Simulation summary

tetragonal Ni2B in #140 (at 4.5 GPa) was studied in HSE, where its N(E) within ~0.2 eV of E_F equals 0.370 states/eV per atom.

Within N12, Y2ZrAg3 in P-3m1 (on the lattice of Y2ZrRh3) is found to have a N(E) within ~0.2 eV of E_F of 1.065 states/eV per atom.

orthorhombic Sn3CdO4 in #38 (at the lattice parameters of Sn3ZnO4) was studied in LAK, where its N(E) within ~0.2 eV of E_F equals 0.031 states/eV per atom.

A15 Ta3Au in Pm-3n (+0.5% uniaxial strain along [001]) was studied in GGA-PBEsol, where its N(E) within ~0.2 eV of E_F equals 1.471 states/eV per atom, its E_strained − E_unstrained equals 0.456 meV/atom and its uniaxial tensile stress (negative in compression) equals 1.752 GPa.

Within MVS, orthorhombic TiPt4Al in #65 ((001) biaxial strain, ε = +3%) is found to have a N(E) within ~0.2 eV of E_F of 0.429 states/eV per atom.

K2AgAuTe2 in P-6m2 was studied in N12, where its N(E) within ~0.2 eV of E_F equals 0.031 states/eV per atom, its VRH shear modulus G equals 14.21 GPa, its polycrystalline Young's modulus (Hill) equals 36.16 GPa, its C11 equals 76.58 GPa, its C12 equals 38.99 GPa and its C13 equals 8.53 GPa.

Within WC, cubic Nb2FeMn in #225 is found to have a N(E) within ~0.2 eV of E_F of 0.834 states/eV per atom, an average band velocity magnitude at E_F of 3.043 10⁵ m/s, a spin polarization around the Fermi energy of 53.15 % and a largest local spin magnetic moment μ_spin of 1.131 μB.

cubic VCo in #221 was studied in mTASK, where its N(E) within ~0.2 eV of E_F equals 0.444 states/eV per atom, its average band velocity magnitude at E_F equals 3.071 10⁵ m/s, its spin polarization around the Fermi energy equals 70.61 % and its largest local spin magnetic moment μ_spin equals 1.637 μB.

rhombohedral VTaC2 in #166 was studied in DFT-LDA, where its N(E) within ~0.2 eV of E_F equals 0.397 states/eV per atom and its average band velocity magnitude at E_F equals 5.009 10⁵ m/s.

Within GGA-PBEsol, ScCu2Ga3 in P6/mmm is found to have a N(E) within ~0.2 eV of E_F of 0.299 states/eV per atom, a VRH shear modulus G of 62.71 GPa, a polycrystalline Young's modulus (Hill) of 158.1 GPa, a C11 of 180.1 GPa, a C12 of 63.13 GPa and a C13 of 71.14 GPa.

trigonal LuZr3In2 in #164 (at the lattice parameters of HfZr3In2) was studied in HSEsol, where its N(E) within ~0.2 eV of E_F equals 0.630 states/eV per atom.

tetragonal VAu3Cu2 in #123 (at the lattice parameters of VPd3Cu2) was studied in HSE, where its N(E) within ~0.2 eV of E_F equals 0.425 states/eV per atom.

Within DFT-LDA, cubic Rb2CdF6 in #225 (remark: doubtful: a missing or small moment may come from starting with too little spin, or none) is found to have a N(E) within ~0.2 eV of E_F of 0.852 states/eV per atom.

Within MS-PBEl, hexagonal SrAuAs in #187 is found to have a N(E) within ~0.2 eV of E_F of 0.253 states/eV per atom and an average band velocity magnitude at E_F of 3.776 10⁵ m/s.

Within HSE06+D3(BJ), NbCdI4 in C2/m is found to have a N(E) within ~0.2 eV of E_F of 0.511 states/eV per atom.

Within r²SCAN+D3(BJ)+SOC, tetragonal WPtCu in #129 ((110) biaxial strain, ε = -1%) is found to have a N(E) within ~0.2 eV of E_F of 0.408 states/eV per atom, an E_strained − E_unstrained of 2.521 meV/atom and an average in-plane stress (tensile positive) of -2.895 GPa.

Within SCAN, tetragonal CdCuZn2 in #123 (at the lattice parameters of AgCuZn2) is found to have a N(E) within ~0.2 eV of E_F of 0.155 states/eV per atom.

Sc3VN4 in Cmmm was studied in AM05, where its N(E) within ~0.2 eV of E_F equals 0.415 states/eV per atom, its spin polarization around the Fermi energy equals 37.65 % and its largest local spin magnetic moment μ_spin equals 0.704 μB.

tetragonal MnZnGa in #129 was studied in r²SCAN-L, where its N(E) within ~0.2 eV of E_F equals 0.588 states/eV per atom, its spin polarization around the Fermi energy equals -36.50 % and its largest local spin magnetic moment μ_spin equals 2.838 μB.

trigonal YAl2S3 in #164 was studied in WC, where its N(E) within ~0.2 eV of E_F equals 0.364 states/eV per atom.

cubic Lu3InN in #221 (at the lattice parameters of Sc3InN) was studied in r²SCAN+rVV10, where its N(E) within ~0.2 eV of E_F equals 0.306 states/eV per atom.

Within TM, monoclinic In4Sn in #12 ((001) biaxial strain, ε = +1.5%) is found to have a N(E) within ~0.2 eV of E_F of 0.455 states/eV per atom and an average in-plane stress (tensile positive) of 1.632 GPa.

monoclinic GaAl3N3Sb in #8 was studied in HSE12 (remark: doubtful), where its N(E) within ~0.2 eV of E_F equals 0.137 states/eV per atom.

Within rVV10, tetragonal CsMnAs in #129 (remark: not the ground state) is found to have a N(E) within ~0.2 eV of E_F of 0.842 states/eV per atom, a spin polarization around the Fermi energy of -36.94 % and a largest local spin magnetic moment μ_spin of 2.062 μB. Experiment gives it an ordered moment of 4.07 μB (powder, for Mn, 10 K, neutron diffraction).